Computed values

NbBiO5 (Cc); r²SCANh; theoretical E_g^dir 1.635 eV
AlB7N8 (Pmm2); GFN1-xTB (tight binding) (remark: doubtful: it relaxed to a cell whose proportions differ from the given one's by over 8%); theoretical E_g^dir 1.000 eV
CsCl-type rubidium iodide; HSE06@PBE; theoretical E_g^dir 4.759 eV [experimental value: RbI (rocksalt, Fm-3m): band gap = 6.1 eV]
GeSb2S2Te2 (R3m), +3% (0001) biaxial strain, out-of-plane dimension fixed; DFT (LDA); theoretical E_g^dir 0.469 eV
gamma-silver monoiodide; PBE+D3(BJ); theoretical E_g^dir 1.340 eV [experimental value: band gap = 2.8 eV (zincblende)]
MoSe2 (molybdenum(IV) selenide), two-dimensional structure; DFT (LDA); theoretical E_g^dir 1.626 eV
CsCl-type caesium bromide; GW (G0W0 from LDA); theoretical E_g^dir 6.489 eV [experimental value: band gap = 7.3 eV]
ordered AlP0.5Sb0.5 (R3m); HSE06+D3(BJ); theoretical E_g^dir 1.017 eV
ScAlO3 (R3c); revPBE; theoretical E_g^dir 4.905 eV
MgSnO2 (P4mm), at p = 4 GPa; PBE+D3; theoretical E_g^dir 1.510 eV
ordered Ge0.5Si0.5O2 (P21), +1.5% strain applied along the [100] axis; GW (G0W0 from PBE); theoretical E_g^dir 7.721 eV
rhombohedral barium metatitanate (R3m); GW (G0W0 from PBE); theoretical E_g^dir 4.269 eV [experimental value: BaTiO3 (tetragonal, P4mm): smallest direct gap = 3.13 eV (single crystal, 298 K, from k^2 extrapolation, optical absorption edge)]
Pb2CdAs2 (Cmc21), +4.5% [100]/[001] shear strain; rev-vdW-DF2; theoretical E_g^dir 0.549 eV
In4Ga2P3As3 (Cm), +5.4% [001]/[010] shear strain; HSE06+D3(BJ); theoretical E_g^dir 0.911 eV
KScHf2O6 (Pmm2); PBEsol+U; theoretical E_g^dir 3.823 eV
B3 beryllium selenide, +4.5% [110]/[001] shear strain; r²SCANh; theoretical E_g^dir 5.288 eV [experimental value: unstrained BeSe (zincblende, F-43m): smallest direct gap = 5.5 eV (direct gap at zone centre)]